Computed values

KCd$_4$P$_3$ (R$\bar{3}$m, no. 166)
functional: r2SCAN+rVV10
calculated least direct gap: 0.30 eV

NaMnF$_3$ (R3, no. 146)
functional: r²SCAN
formation energy: -2.9 eV per atom

RaBa$_2$Ac$_2$Sb$_2$Se$_3$ (R3m, no. 160)
functional: r2SCAN+rVV10
net magnetic moment: 0.0 μB per atom

SrCaMn2O4 (R-3m)
functional: HSE
narrowing of the HSE06 gap on aligning the spins: 0.70 eV
HSE06 gap with parallel spins: 3.08 eV

BaMnIrO$_6$ (P$\bar{3}$1c, no. 163)
functional: r2SCAN+U
formation energy: -1.8 eV per atom

MnBeGe (P4/nmm, no. 129)
functional: r²SCAN
volume: 13 Å³ per atom

Pb$_2$YbCl$_6$ (C2/m, no. 12)
functional: r²SCAN
net magnetic moment: 0.0 μB per atom

TlSrO2Cl (C2/m)
functional: r²SCAN
density: 5.72 g/cm³
energy above competing phases: 11 meV/atom
cohesive energy: 4.06 eV/atom

LuMnFeO$_4$ (P2/m, no. 10)
functional: r²SCAN
calculated least direct gap: 0.49 eV

CeGa2 (Imma)
functional: GGA-PBE
net magnetic moment: 0.3 μB per atom
expt.: CeGa2 (P6/mmm): saturation moment per atom 0.4667 μB

TiC (Pm$\bar{3}$m, no. 221)
functional: GGA-PBE
density: 4.99 g/cm³
energy above competing phases: 1177 meV/atom
cohesive energy: 6.23 eV/atom
states at Fermi level: 1.21 per eV per atom
expt.: TiC (Fm-3m): cohesive energy 328 kcal/mol, or 7.11 eV per atom; TiC (cubic, Fm-3m): density 4.93 g/cm³ (293 K)

VRu3C (Pm-3m)
functional: r²SCAN
largest atomic moment: 1.67 μB
magnetisation: 0.15 T
size of the spin polarisation at Fermi level: 69 %
lead of parallel spins over the best other order: 17.2 meV per magnetic atom

CsFeO$_2$ (Ima2, no. 46)
functional: r2SCAN+U+rVV10
density: 5.02 g/cm³

M'-YTaO4 (P2/c)
functional: r²SCAN
volume: 12 Å³ per atom
expt.: volume 12.25 Å³/atom (diffraction)

K$_2$Be$_2$O$_3$ (I2$_1$3, no. 199)
functional: r²SCAN
net magnetic moment: 0.0 μB per atom

Eu$_5$Nb$_4$SbO$_{20}$ (I4$_1$/a, no. 88)
functional: r²SCAN
remark: the magnetic order is undecided
largest atomic moment: 5.96 μB
magnetisation: 0.00 T